| Compound | Symmetry | System | Theory | Result | measured |
|---|---|---|---|---|---|
| BaMn$_2$P$_2$ (barium manganese phosphide) | I4/mmm | - | DFT-PBEsol | ρ 5.788 g/cm3; nearest-neighbor distance averaged over all atoms 2.451 Å; a-axis lattice constant 3.753 Å; lattice parameter c 12.60 Å; average distance from the Mn site to its 4 nearest neighbors 2.245 Å | - |
| ZnNiBi$_2$ intermetallic | P$\bar{3}$m1 | - | DFT-PBE | ρ 10.05 g/cm3; nearest-neighbor distance averaged over all atoms 2.694 Å; a-axis lattice constant 4.484 Å; lattice parameter c 5.143 Å; average distance from the Zn site to its 8 nearest neighbors 2.874 Å | - |
| TiYLu$_2$O$_6$ (titanium yttrium lutetium oxide) | R32 | - | DFT-PBEsol | ρ 7.321 g/cm3; nearest-neighbor distance averaged over all atoms 2.028 Å; a-axis lattice constant 5.666 Å; lattice parameter c 14.26 Å; average distance from the Ti site to its 3 nearest neighbors 1.908 Å | - |
| MoCo$_2$Al intermetallic | Fm$\bar{3}$m | - | DFT (LDA) | ρ 8.377 g/cm3; nearest-neighbor distance averaged over all atoms 2.493 Å; a-axis lattice constant 5.758 Å; average distance from the Co site to its 8 nearest neighbors 2.493 Å | - |
| PbSiP$_2$ | R3m | - | rVV10 | ρ 4.618 g/cm3; nearest-neighbor distance averaged over all atoms 2.373 Å; a-axis lattice constant 3.805 Å; lattice parameter c 25.58 Å; first-shell ⟨d⟩ at the P site 2.345 Å | - |
| Ti2C | Fd-3m | -3% biaxial strain in the (001) plane | DFT-PBE | ρ 4.576 g/cm3; nearest-neighbor distance averaged over all atoms 2.081 Å; shortest bond length from Ti to its first coordination sphere 2.081 Å; longest Ti–neighbour distance in the first coordination sphere 2.127 Å; strain perpendicular to the (001) plane 3.233 % | - |
| TaAsBr | P-3m1 | - | PBE+D3(BJ) | ρ 9.188 g/cm3; nearest-neighbor distance averaged over all atoms 2.630 Å; a-axis lattice constant 3.320 Å; lattice parameter c 25.42 Å; average distance from the As site to its 6 nearest neighbors 2.760 Å | - |
| CaMgAsBr | Pmm2 | - | DFT-PBEsol | ρ 2.883 g/cm3; nearest-neighbor distance averaged over all atoms 2.673 Å; a-axis lattice constant 4.641 Å; b lattice parameter 4.744 Å; lattice parameter c 5.736 Å; average distance from the Br site to its 4 nearest neighbors 2.854 Å | - |
| SnGe$_3$Si$_2$P$_8$ | Pm | - | DFT-PBEsol | ρ 3.532 g/cm3; nearest-neighbor distance averaged over all atoms 2.296 Å; a-axis lattice constant 9.688 Å; b lattice parameter 3.626 Å; lattice parameter c 9.808 Å; angle β between the conventional lattice vectors a and c 119.1 deg | - |
| TaAl intermetallic | P4/mmm | - | DFT-PBE | ρ 10.26 g/cm3; nearest-neighbor distance averaged over all atoms 2.829 Å; a-axis lattice constant 2.829 Å; lattice parameter c 4.204 Å; average distance from the Ta site to its 12 nearest neighbors 2.877 Å | - |
| CuZr | Pm-3m | - | DFT-PBEsol | ρ 7.650 g/cm3; nearest-neighbor distance averaged over all atoms 2.794 Å; a-axis lattice constant 3.227 Å; shortest distance between copper and a neighbouring atom 2.794 Å | a = 3.256 Å (reference value quoted for comparison with XRD); CuZr (amorphous): density 7.404 g/cm³ |
| ordered Hf$_{0.25}$Zr$_{0.75}$S$_2$ | P1 | - | DFT (r2SCAN) | ρ 4.776 g/cm3; nearest-neighbor distance averaged over all atoms 2.543 Å; a-axis lattice constant 6.140 Å; b lattice parameter 6.366 Å; lattice parameter c 6.393 Å; first-shell ⟨d⟩ at the S site 2.617 Å | - |
| CoPt$_2$Si$_6$ (cobalt platinum silicide) | Immm | - | DFT-PBEsol | ρ 7.784 g/cm3; nearest-neighbor distance averaged over all atoms 2.345 Å; a-axis lattice constant 3.916 Å; b lattice parameter 5.691 Å; lattice parameter c 11.82 Å; average distance from the Pt site to its 8 nearest neighbors 2.482 Å | - |
| Rb$_2$PbO$_2$ (rubidium lead oxide) | P2$_1$2$_1$2$_1$ | - | DFT-PBEsol | ρ 5.547 g/cm3; nearest-neighbor distance averaged over all atoms 2.400 Å; a-axis lattice constant 5.792 Å; b lattice parameter 7.541 Å; lattice parameter c 11.24 Å; average distance from the Rb site to its 4 nearest neighbors 2.859 Å | - |
| C | Fd-3m | - | DFT-PBE | ρ 3.501 g/cm3; nearest-neighbor distance averaged over all atoms 1.547 Å; a-axis lattice constant 3.572 Å; average distance from the C site to its 4 nearest neighbors 1.547 Å | density 3.51 g/cm³ (cubic), a = 3.567 Å (diamond, 298 K, recovered after high-pressure laser heating, powder XRD) |
| HfMoC$_2$ (hafnium molybdenum carbide) | P4/mmm | - | DFT-PBEsol | ρ 11.19 g/cm3; nearest-neighbor distance averaged over all atoms 2.218 Å; a-axis lattice constant 3.160 Å; lattice parameter c 4.436 Å; average distance from the Hf site to its 6 nearest neighbors 2.229 Å | - |
| InFeO$_3$ (indium iron oxide) | R$\bar{3}$ | - | DFT-PBE | ρ 6.184 g/cm3; nearest-neighbor distance averaged over all atoms 2.001 Å; a-axis lattice constant 5.340 Å; lattice parameter c 14.27 Å; average distance from the In site to its 6 nearest neighbors 2.212 Å | - |
| Au$_3$As (gold arsenide) | Pm$\bar{3}$m | - | DFT-PBEsol | ρ 15.67 g/cm3; nearest-neighbor distance averaged over all atoms 2.922 Å; a-axis lattice constant 4.133 Å; average distance from the Au site to its 12 nearest neighbors 2.922 Å | - |
| Zr$_2$N$_2$O | Pnma | - | DFT-PBEsol | ρ 6.794 g/cm3; nearest-neighbor distance averaged over all atoms 2.211 Å; a-axis lattice constant 8.473 Å; b lattice parameter 3.108 Å; lattice parameter c 8.405 Å; shortest distance between zirconium and a neighbouring atom 2.168 Å | - |
| InB7N8 | P-6m2 | - | PBE+D3(BJ) | ρ 2.917 g/cm3; nearest-neighbor distance averaged over all atoms 1.588 Å; a-axis lattice constant 2.750 Å; lattice parameter c 26.29 Å; average distance from the In site to its 3 nearest neighbors 1.588 Å | - |
| ZrMoSeSTe$_2$ | P3m1 | - | rev-vdW-DF2 | ρ 6.387 g/cm3; nearest-neighbor distance averaged over all atoms 2.653 Å; a-axis lattice constant 3.512 Å; lattice parameter c 13.47 Å; average distance from the Zr site to its 6 nearest neighbors 2.787 Å | - |
| In | R$\bar{3}$m | - | DFT (r2SCAN) | ρ 5.829 g/cm3; nearest-neighbor distance averaged over all atoms 2.900 Å; a-axis lattice constant 8.010 Å; lattice parameter c 21.19 Å; first-shell ⟨d⟩ at the In site 3.020 Å | In (face-centred tetragonal, I4/mmm): density 7.31 g/cm³ (293 K) |
| AlGa$_3$P$_2$Sb$_2$ | Cm | - | rev-vdW-DF2 | ρ 4.754 g/cm3; nearest-neighbor distance averaged over all atoms 2.448 Å; a-axis lattice constant 13.96 Å; b lattice parameter 3.866 Å; lattice parameter c 9.561 Å; angle β between the conventional lattice vectors a and c 132.8 deg | - |
| TaN (tantalum nitride) | P6$_3$mc | - | DFT (LDA) | ρ 12.91 g/cm3; nearest-neighbor distance averaged over all atoms 1.956 Å; a-axis lattice constant 3.103 Å; lattice parameter c 6.014 Å; shortest distance between tantalum and a neighbouring atom 1.956 Å | TaN (phase not stated): density 14.4 g/cm³ |